First-principles data

With HSE06, we obtain for cubic ScAgCuSn (F-43m, cubic) a calculated bandgap energy of 0.00 eV.
Calculations on Lu2CCl2 (R-3m) (at 1.5 GPa) with optB88-vdW (remark: doubtful: the cell isn't fully relaxed) yield a calculated bandgap energy of 0.89 eV.
With r2SCAN, we obtain for orthorhombic ScGe2TaO6 (Amm2, orthorhombic) a calculated bandgap energy of 3.33 eV.
Calculations on Nb2MoO8 (P1) with EV93 yield a calculated bandgap energy of 2.12 eV.
Calculations on rhombohedral Ni2Co3 (R-3m, rhombohedral) with PBEsol yield a calculated bandgap energy of 0.00 eV.
With BEEF-vdW, we obtain for triclinic PbWS4 (P1, triclinic) a calculated bandgap energy of 0.00 eV.
Calculations on double perovskite Ba2CdWO6 (Fm-3m) with HSEsol yield a calculated bandgap energy of 4.54 eV.
With r2SCANh, we obtain for trigonal YKSe2 (P-3m1, trigonal) (at the lattice parameters of YAgSe2) a calculated bandgap energy of 2.68 eV.
With HSE12, we obtain for monoclinic AgInZrSe3 (P21/m, monoclinic) a calculated bandgap energy of 1.19 eV.
Calculations on trigonal MgHg2ZnTe4 (P3m1, trigonal) (at the lattice parameters of CdHg2ZnTe4) with LDA (remark: doubtful: the gap is so narrow that the bands may be crossed or inverted) yield a calculated bandgap energy of 0.06 eV.
Calculations on LiIn2SbS2 (I-4m2) with r2SCAN yield a calculated bandgap energy of 0.33 eV.
Calculations on BaSiSe3 (C2/m) with HSE06 yield a calculated bandgap energy of 3.14 eV.
With GLLB-SC, we obtain for cubic YGaF6 (Fm-3m, cubic) (biaxially strained by +2% in the (001) plane, cell otherwise fixed) a calculated bandgap energy of 11.40 eV.
With HSE06, we obtain for KInO2 (P63/mmc) a calculated bandgap energy of 3.72 eV.
Calculations on rhombohedral Mg2Zn3STe4 (R3m, rhombohedral) (+1% equibiaxial strain in (11-20)) with HSE06 yield a calculated bandgap energy of 2.01 eV.
Calculations on hexagonal Nb2Al (P63/mmc, hexagonal) with AM05 yield a calculated bandgap energy of 0.00 eV. In the lab, Nb2Al (P42/mnm) shows a band gap of 0 eV (a metal, no gap).